DFT results

At the r2SCAN+D3(BJ) level, Cu2Si2S3O3 in Pmm2 shows a volume of 15.8 Å³ per atom.

At the DFT (PBEsol) level, Pt3S2SeOTe2 in Cm shows a volume of 19.4 Å³ per atom.

According to DFT (PBEsol), CuPd in P3m1 has a volume of 13.1 Å³ per atom. In the lab, CuPd (Pm-3m) shows a volume of 13.34 Å³/atom (diffraction).

At the PET-MAD-S 1.6 (machine-learned potential) level, V2SiMoC4 in P3m1 (biaxial ε∥ = -1.5%, (0001) plane) shows a volume of 11.2 Å³ per atom.

At the DFT (PBEsol) level, MgZnO2 in P-3m1 (+1% uniaxial strain along [0001]) shows a volume of 9.6 Å³ per atom.

At the DFT-LDA level, MgCdS2 in R3m (at 3 GPa) shows a volume of 22.2 Å³ per atom.

According to vdW-DF, AgO (argentic oxide) in P42/mmc has a volume of 16.1 Å³ per atom. In the lab, AgO (C2/c) shows a volume of 13.33 Å³/atom (diffraction).

At the GFN1-xTB (tight binding) level, rhombohedral graphite (carbon) shows a volume of 8.5 Å³ per atom. Experimentally, it has a volume of 8.74 Å³/atom (diffraction).

At the non-SCC DFTB (tight binding) level, SiO2 (silicon(IV) oxide) in C2221 (at p = 4 GPa) shows a volume of 11.8 Å³ per atom. As measured, SiO2 (C2221) at ambient pressure has a volume of 15.08 Å³/atom (diffraction).

According to r2SCAN meta-GGA, In6GaAlAs8 in R3m has a volume of 27.0 Å³ per atom.

At the HSE06 hybrid DFT level, L10 NiFe in P4/mmm (remark: doubtful: it relaxed to a cell whose proportions differ from the given one's by over 8%) shows a volume of 11.9 Å³ per atom. Experiment gives it a volume of 11.49 Å³/atom (diffraction).

According to r2SCAN meta-GGA, LaYGeSe in R3m has a volume of 27.6 Å³ per atom.